Computed values

β-lithium aluminide / DFT-r2SCAN / ΔHf: -0.2 eV per atom; vs observed: formation enthalpy = -48.1 kJ/mol (298 K)
HfTe (P-6m2) / DFT-r2SCAN / ΔHf: -0.8 eV per atom
α-sodium aluminum dioxide / DFT-r2SCAN / ΔHf: -2.8 eV per atom; vs observed: NaAlO2 (Pna21): formation enthalpy = -1137.3 kJ/mol, or -2.9468 eV/atom (298 K)
Na₂CdTeS (#46) / DFT-r2SCAN / ΔHf: -1.0 eV per atom
B2 argentous fluoride / DFT-r2SCAN / ΔHf: -1.1 eV per atom; vs observed: AgF (Fm-3m): formation enthalpy = -205 kJ/mol, or -1.06 eV per atom (at 298 K, from a thermochemical table)
Zn₂CoTa₂O₈ (#15) / DFT-r2SCAN / ΔHf: -2.4 eV per atom
SrLaZn₁₀ (#47) / DFT-r2SCAN / ΔHf: -0.3 eV per atom
Li5BiS4 (Immm) / DFT-HSE06 / ΔHf: -1.1 eV per atom
BaCdGeTe4 (Ama2) / r2SCAN+rVV10 / ΔHf: -0.8 eV per atom
AgCu₂SbTe₄ (#121) / r2SCANh / ΔHf: -0.1 eV per atom
Ca₃MgO₄ (#65) / DFT-r2SCAN / ΔHf: -3.1 eV per atom
Ta₄Nb₄W (#139) / DFT-r2SCAN / ΔHf: 0.0 eV per atom
Sc₈C₄N (#166) / DFT-r2SCAN / ΔHf: -0.8 eV per atom
HfTi₂Ge (#63) / DFT-r2SCAN / ΔHf: -0.5 eV per atom
NiGeSb (#14) / r2SCAN+rVV10 / ΔHf: -0.2 eV per atom
ordered BeGe₀.₅Si₀.₅P₂ (#82) / r2SCAN+rVV10 / ΔHf: -0.4 eV per atom
NbMoTe₄ (#187) / r2SCAN+rVV10 / ΔHf: -0.4 eV per atom
Tb₅AsSe₅ (#12) / DFT-r2SCAN / ΔHf: -2.1 eV per atom
ZrSi₂O₆ (#15) / DFT-r2SCAN / ΔHf: -3.2 eV per atom
K₂AgIrCl₆ (#164) / r2SCAN+rVV10 / ΔHf: -1.4 eV per atom
Zr₆ZnIn₅ (#65) / DFT-r2SCAN / ΔHf: -0.4 eV per atom
Sr₂Co₂Ge₂N (#12) / DFT-r2SCAN / ΔHf: -0.5 eV per atom
ScSeS (#12) / r2SCAN+rVV10 / ΔHf: -1.7 eV per atom
LaZn₃As₃ (#62) / DFT-r2SCAN / ΔHf: -0.7 eV per atom
RbIn3O5 (Pnma) / DFT-r2SCAN / ΔHf: -1.8 eV per atom
NaTeF5 (Pnma) / r2SCAN+rVV10 / ΔHf: -2.5 eV per atom
Ba₄Sn₉Bi₃ (#160) / r2SCAN+rVV10 / ΔHf: -0.5 eV per atom
BiSb₃S₆ (#11) / r2SCAN+rVV10 / ΔHf: -0.3 eV per atom
LaCdTl (#194) / DFT-r2SCAN / ΔHf: -0.5 eV per atom
Ga₃O₃(AsO₄) (#160) / r2SCAN+rVV10 / ΔHf: -1.9 eV per atom
sodium tellurate(IV) (#147) / DFT-HSE06 / ΔHf: -1.4 eV per atom; vs observed: Na2TeO3 (P21/c): formation enthalpy = -1003 kJ/mol
RbHg₂Br₅ (#11) / r2SCAN+rVV10 / ΔHf: -0.9 eV per atom